compound & space group & case & functional & remark & result & experiment \\
\hline
orthorhombic ZnSiN2 & Pna21 & at 10 GPa & DFT (LDA) & - & effective mass of electrons 0.38 m₀ & - \\
TiLa2O5 & #62 & +2% biaxial strain in the (001) plane & DFT-PBEsol & - & theoretical minimum direct energy gap 3.550 eV & - \\
FeI3O9 & P63 & - & DFT (r2SCAN) & - & maximum local spin moment 4.140 μ_B & ordered moment 4.08 μB (for Fe, 1.6 K, neutron powder diffraction) \\
ordered Si0.5Ge0.5 & #194 & - & PET-OMAD-S (machine-learned potential) & - & B_0 77 GPa & - \\
Y6InGaN8 & C2/m & - & DFT (LDA) & - & cell length a 21.50 Å; length of lattice vector b 3.372 Å; c 5.836 Å; mass density 6.542 g/cc; mean nearest-neighbor separation 2.335 Å; conventional unit-cell parameter β 95.13 deg & - \\
SnTi2BaO6 & #123 & - & DFT (r2SCAN) & doubtful & hole eff. mass (directional harmonic avg.) 1.478 m₀ & - \\
Y3Ru & Pnma & -3% biaxial strain in the (001) plane & PET-MAD-S 1.6 (machine-learned potential) & - & cell volume per atom 26.1 Å^3/atom & - \\
NbSn2 & Fddd & on the lattice of VSn2 & DFT-PBEsol & - & density of states within about 0.4 eV of the Fermi energy 0.496 states/eV per atom & - \\
ScGaZnO4 & R3m & - & DFT (LDA) & - & softest optical mode frequency at q = 0 (negative if unstable) 101.6 cm^-1 & - \\
CrCsP2Se7 & #5 & at 2 GPa & DFT (r2SCAN) & - & magnetic moment 0.27 μ_B/atom & - \\
WMoTe4 & - & sheet, -1.5% uniaxial strain in its plane, at right angles to a shortest lattice vector & DFT-PBEsol & - & elastic strain energy 2.339 meV atom⁻¹; in-plane uniaxial stress (+ tensile, − compressive) -1.435 N/m & - \\
RuCaO2Se & #123 & at 15 GPa & PET-OMat-S (machine-learned potential) & - & cell volume per atom 14.6 Å^3/atom & - \\
BaSe2 & #139 & - & DFT-PBEsol & doubtful: it relaxed to a cell whose proportions differ from the given one's by over 8% & cell volume per atom 32.0 Å^3/atom & BaSe2 (C2/c): volume 33.10 Å³/atom (diffraction) \\
ZnMg2O3 & #164 & +2% uniaxial strain along [0001], other dimensions held & DFT (LDA) & without LO-TO splitting & ω_max(Γ) 623 cm^-1 & - \\
K2Mg2SbBi & #99 & - & PET-OMat-S (machine-learned potential) & - & Voigt–Reuss–Hill shear modulus 12.80 GPa; polycrystalline Young's modulus (Hill) 31.67 GPa; C11 46.69 GPa; C12 6.66 GPa; C13 11.48 GPa; C33 30.11 GPa & - \\
ordered Sn0.375Si0.125Ge0.5 & #156 & -3.6% biaxial strain in the (11-20) plane & DFT-PBEsol & - & lattice strain perpendicular to the (11-20) planes 2.965 % & - \\
PdCo3 & #12 & - & BLYP & - & E_f 0.08 eV atom⁻¹ & - \\
B2 CdGd & - & - & DFT (LDA) & - & magnetic moment 3.69 μ_B/atom & - \\
GaCuSeTe & #164 & - & PBE+D3(BJ) & - & cell volume per atom 24.7 Å^3/atom & - \\
Mo2Nb & #69 & - & DFT-PBEsol & - & mass density 9.876 g/cc; mean nearest-neighbor separation 2.703 Å; cell length a 3.168 Å; length of lattice vector b 4.511 Å; c 13.40 Å; ⟨d_NN⟩ (Nb site, 8-fold coordination) 2.763 Å & - \\
Pb2SbTaS6 & #12 & - & LAK & - & effective mass of electrons 0.25 m₀ & - \\
Ga4Br7 & R-3m & - & DFT (r2SCAN) & - & mass density 3.959 g/cc; mean nearest-neighbor separation 2.566 Å; cell length a 7.361 Å; c 44.96 Å; Ga-site bond distance averaged over the first neighbor shell 2.831 Å & - \\
β-Si3N4 & P63/m & +2.4% biaxial strain in the (0001) plane & SevenNet-l3i5 (machine-learned potential) & - & cell volume per atom 11.0 Å^3/atom & unstrained Si3N4 (P63/m): volume 10.40 Å³/atom (295 K, diffraction) \\
SrCa6Cd & P4/mmm & -0.8% biaxial strain in the (001) plane & DFT-PBEsol & - & cell length a 5.570 Å; c 9.636 Å; mass density 2.446 g/cc; mean nearest-neighbor separation 3.574 Å; shortest Cd–X distance (X in the first shell) 3.455 Å; maximum first-shell bond length around cadmium 3.455 Å & - \\
FeCl2 & #12 & - & DFT-PBEsol & not the ground state & magnetic moment 0.00 μ_B/atom & FeCl2 (R-3m): saturation moment per atom 1.467 μB (single crystal, in a saturating field, 4.2 K, saturation magnetisation above the metamagnetic transition) \\
Zn3P2 & Ia-3 & at 20 GPa & DFT (r2SCAN) & - & cell volume per atom 15.3 Å^3/atom & Zn3P2 (P42/nmc) at ambient pressure: volume 18.59 Å³/atom (diffraction) \\
alpha-Li3Sb & - & - & DFT-PBEsol & - & cell length a 4.643 Å; c 8.258 Å; mass density 3.071 g/cc; mean nearest-neighbor separation 2.681 Å; shortest Li–X distance (X in the first shell) 2.681 Å; maximum first-shell bond length around lithium 3.046 Å & a = 4.701 Å (α, hexagonal), density 2.98 g/cm³ (α, Na3As type, X-ray density) \\
tetragonal CdCu2GeSe4 & - & -0.75% biaxial strain in the (110) plane & DFT (r2SCAN) & - & cell length a 5.774 Å; c 11.00 Å; mass density 5.688 g/cc; mean nearest-neighbor separation 2.432 Å; shortest Se–X distance (X in the first shell) 2.399 Å; maximum first-shell bond length around selenium 2.663 Å & unstrained CdCu2GeSe4 (stannite, I-42m): a = 5.749, c = 11.056 Å (300 K), density 5.707 g/cm³ (300 K, X-ray) \\
α-KHF2 & I4/mcm & -1.5% uniaxial strain along [100] & DFT-PBE & - & c 6.924 Å; mass density 2.291 g/cc; mean nearest-neighbor separation 1.560 Å; shortest H–X distance (X in the first shell) 1.152 Å; maximum first-shell bond length around hydrogen 1.152 Å; average lateral strain 0.474 % & unstrained KHF2 (I4/mcm): density 2.37 g/cm³; unstrained KHF2 (tetragonal, I4/mcm): a = 5.681, c = 6.824 Å \\
CdCuCo4O8 & F-43m & - & DFT-PBE & - & magnetic moment 0.07 μ_B/atom & - \\
HfIn2CdO6 & #187 & - & SevenNet-l3i5 (machine-learned potential) & - & Voigt–Reuss–Hill shear modulus 17.21 GPa; polycrystalline Young's modulus (Hill) 49.22 GPa; C11 193.0 GPa; C12 186.2 GPa; C13 75.85 GPa; C33 115.3 GPa & - \\
VBiSe2Te2 & #10 & - & DFT (r2SCAN) & - & density of states within about 0.4 eV of the Fermi energy 0.516 states/eV per atom; maximum local spin moment 1.591 μ_B & - \\